compound, symmetry, system, theory, remark, result, experimental value
intermetallic NaCaPtSn (100) surface, F-43m, alternate slab termination, r2SCAN meta-GGA, -, surface energy 0.58 J/m², -
LaAuAl3, I4mm, -, DFT (PBE), -, calculated band gap 0.00 eV, "band gap = 0 eV (a metal, no gap)"
RaBeSe2 (radium beryllium selenide), C2/c, (010)-oriented surface, r2SCAN+rVV10, -, ionization energy 3.99 eV, -
Sr2GdAlO5 (strontium gadolinium aluminum oxide), Fmmm, -, r2SCAN meta-GGA, -, magnetic moment 0.00 μB per atom, -
"WS2 containing 10^20.3 Nb atoms/cm³, grown at 1100 °C and anion richness 0.85 (0 = anion-poor, 1 = anion-rich)", -, -, HSE06 defect energies with mass action, an upper limit, log10 of the compensating charge per cm³ 12, -
LaPrMg4, P4/nmm, -, r2SCAN meta-GGA, 4f moments left out, magnetic moment 0.00 μB per atom, -
Al3Sc with 3.7% Hf for Sc, -, -, our DFT code (PBE), -, antiphase boundary energy on the glide plane 517 mJ/m²; antiphase boundary energy on the cross-slip plane 381 mJ/m²; change of the lattice constant by the solute -0.114 %, -
La3Sc, Pm-3m, -, DFT (PBE), -, volume 33.6 Å³ per atom, -
zinc complexed with oxygen in Al9Ga27N36, -, -, VASP (PBE+U), -, level above the valence edge 0.07915 eV; barrier to hole capture 0.0318 eV; log10 of the hole capture coefficient -6.94 cm³/s; DLTS peak temperature 43.9 K, -
CdGa4Te8 (cadmium gallium telluride), P-42m, -, r2SCAN meta-GGA, -, density 5.32 g/cm³; energy above competing phases 81 meV/atom; cohesive energy 2.68 eV/atom; states at Fermi level 0.46 per eV per atom, -
Ac2HfTe5, Pnma, interstitial H, "the study of a defect (r2SCAN, against HSE06's band edges)", -, "defect's formation energy in mid-gap, under the growth that favours it 1.42 eV; formation energy of interstitial H⁺ at the valence-band top 1.08 eV", -
ThNTe, P4/nmm, (001) surface, r2SCAN+rVV10, -, surface energy 0.50 J/m², -
Li2SiS3, Cmc21, -, r2SCAN meta-GGA, -, calculated band gap 3.47 eV, -
double perovskite Cs2TlAgCl6, -, -, r2SCAN+rVV10, -, formation energy -1.55 eV per atom, -
Ra2ScGaO5 (radium scandium gallium oxide), Cmcm, -, NEVPT2, -, energy of Cr³⁺'s ⁴T2 band 1.64 eV; energy of Cr³⁺'s ⁴T1(F) band 2.64 eV, -
BaRhPb, P4/nmm, (001) surface, DFT (PBE), -, work function 1.77 eV, -
+1% strained surface of H3CO–Si(O)–NH–Si–Cl dimers, -, -, "Quantum ESPRESSO (PBE, equivalent core)", -, N 1s shift -0.47 eV; Si 2p shift of the left atom 1.92 eV, -
intermetallic Sr3Y2Pd5, P4/mmm, -, r2SCAN meta-GGA, -, formation energy -0.69 eV per atom, -
Ge with an initial Ga concentration of 1.03×10²⁰ cm⁻³ to a depth of 30 nm and a bulk P concentration of 1×10¹⁷ cm⁻³ after 395 s of diffusion at 633 °C, -, -, "r2SCAN solubilities by mass action, with pair-diffusion equations", -, active dopant at the surface 10.3 10¹⁹ cm⁻³, -
SmPd2Au3, Imm2, -, DFT-LDA, -, density 14.95 g/cm³; states at Fermi level 0.22 per eV per atom, -
BaCN2 (barium carbodiimide), Pnnm, -, r2SCAN meta-GGA, -, density 3.80 g/cm³; energy above competing phases -442 meV/atom; cohesive energy 5.75 eV/atom, "BaCN2 (orthorhombic, Pn21a or Pnma): density = 3.11 g/cm³ (single crystal, X-ray density, X-ray diffraction)"
"MoTe2, doped with 10^20.7 cm⁻³ Nb, grown at 800 °C with anion share 0.6", -, -, our DFT code (r2SCAN), an upper limit, log10 of the compensating charge per cm³ 12, -
MgZn2-type YRe2 (0001) surface, -, -, r2SCAN meta-GGA, -, work function 2.62 eV, -
HgGaIO6, P312, -, r2SCAN+rVV10, -, magnetic moment 0.00 μB per atom, -